Calculated properties

| formula | space group | case | observed | method | result |
|---|---|---|---|---|---|
| AgPF6 | Fm-3m | - | - | DFT-HSE06 | calculated bandgap 5.42 eV |
| YMn6Sn6 | P6/mmm | - | - | DFT-r2SCAN | mean atomic volume 19.7 Å^3/atom |
| TiMnFe4 | P3m1 | - | - | DFT-r2SCAN | largest atomic magnetic moment 3.37 μ_B; volume magnetization μ0M 1.80 T; abs(P(EF)) 55 %; energy of the lowest non-ferromagnetic order relative to the ferromagnetic state 74 meV per magnetic atom |
| In5P3S3 | Cm | - | - | r²SCAN+rVV10 | B0 44 GPa |
| rutile RuO2 | - | - | cohesive energy 5.02 eV per atom (heats of formation), formation enthalpy -305.1 kJ/mol (298 K, Kubaschewski thermochemical tables) | the RPA on formation and cohesion (on r²SCAN's orbitals) | RPA cohesive energy 4.84 eV atom⁻¹; RPA formation energy -1.01 eV atom⁻¹ |
| Rh8Pd | I4/mmm | (1 0 0) slab | - | DFT-r2SCAN | surface formation energy 2.48 J/m^2 |
| GaAl2As3 | Cc | - | - | DFT-r2SCAN | enthalpy of formation -0.56 eV atom⁻¹ |
| β′-LiNiPO4 | - | - | - | r²SCAN+U | enthalpy of formation -2.26 eV atom⁻¹ |
| KBiW2O8 | C2/c | - | density 7.57 g/cm³ (single crystal) | DFT-r2SCAN | density 7.46 g/cm3; formation energy ΔEcp relative to the most competing phases -13 meV atom⁻¹; cohesive energy per atom 5.66 eV atom⁻¹ |
| InAsSe3 | Cmc21 | (0 1 0) slab | - | r²SCAN+rVV10 | surface formation energy 0.15 J/m^2 |
| ferroelectric LiTaO3 | - | ion: Mn4+ | - | a hybrid's calculation of manganese's light (HSE06 ΔSCF on r²SCAN+U's structure, scaled to measurement) | Mn⁴⁺ ²E emission energy 1.79 eV |
| Y2Mo2O7 | I41/a | - | - | r²SCAN+U | density 5.86 g/cm3; formation energy ΔEcp relative to the most competing phases -24 meV atom⁻¹ |
| Cu3Co3Te2O12 | I213 | - | - | r²SCAN+U | enthalpy of formation -1.13 eV atom⁻¹ |
| AgSbTe | C2/m | - | - | r²SCANh | density 6.64 g/cm3; formation energy ΔEcp relative to the most competing phases 41 meV atom⁻¹ |
| 4H-BaMnO3 | - | transition: Néel | BaMnO3 (2H): Néel temperature 59 K | HSE06 fit to orders, Monte Carlo | T_N from exchange constants fitted to HSE06 energies of spin configurations 143 K |
| YMn2B6 | Immm | (1 1 2) slab | - | DFT-r2SCAN | surface formation energy 2.68 J/m^2 |